Simulation summary

Cu3Au-type PuPd₃; PBEsol (remark: not the ground state); ρ: 13.81 g/cm³; nearest-neighbor distance averaged over all atoms: 2.882 Å; a: 4.076 Å; Pd-site bond length averaged over the 12 nearest neighbours: 2.882 Å; vs experiment: a = 4.105 Å (diffraction)
NbMoCu₂Al₄ (C222, no. 21); r2SCAN; ρ: 6.032 g/cm³; nearest-neighbor distance averaged over all atoms: 2.581 Å; a: 5.192 Å; lattice constant b: 15.55 Å; lattice parameter c: 8.672 Å
InNbS3 (P21/m); r2SCAN+D3(BJ); ρ: 5.153 g/cm³; nearest-neighbor distance averaged over all atoms: 2.622 Å; a: 7.717 Å; lattice constant b: 3.352 Å; lattice parameter c: 8.104 Å; cell angle beta (conventional cell): 110.9 degrees
WIr₂Co (Cmcm, no. 63); PBEsol; ρ: 19.50 g/cm³; nearest-neighbor distance averaged over all atoms: 2.615 Å; a: 5.386 Å; lattice constant b: 9.293 Å; lattice parameter c: 4.269 Å; Ir-site bond length averaged over the 12 nearest neighbours: 2.668 Å